Computed values

triclinic Co-Rh-Ag-Cu compound CoRhAgCu (#1) by PBEsol -> magnetic moment per atom 0.6 Bohr magnetons per atom
orthorhombic ordered Sn0.5Ge0.5O2 (#65) by PBE0@PBE -> calculated smallest direct gap 3.071 eV
monoclinic SnGe2Te3 (#8), (0 1 0) surface, 8.6 Å film by PW91 (remark: doubtful: it includes the strain energy of another functional's geometry) -> E_surf 0.2 J/m^2
cubic vanadium gallium sulfide V4GaS8 (#216), (0 0 1) surface, 14.4 Å film by PBEsol -> magnetic moment per atom 0.3 Bohr magnetons per atom
ZrSi2-type HfSi2 by r²SCAN -> lattice constant a 3.655 Å, cell parameter along the b axis 14.60 Å, cell length c 3.639 Å [lab value: a = 3.672, b = 14.57, c = 3.641 Å (diffraction, on the paper's own axes)]
orthorhombic ordered In0.5Ga0.5N (#31), (1 0 0) surface, 8.4 Å film by RPBE (remark: doubtful: it includes the strain energy of another functional's geometry) -> E_surf 1.2 J/m^2
Y2TaNbO8 (C2), neutral Nb vacancy, 48-atom cell, from the pure elements by PBEsol -> defect formation energy 17.1 eV
tetragonal GeSi11 (#115) by PBE -> calculated maximum gap around the Fermi energy 0.549 eV, calculated HOMO-LUMO energy gap ΔEHL 0.549 eV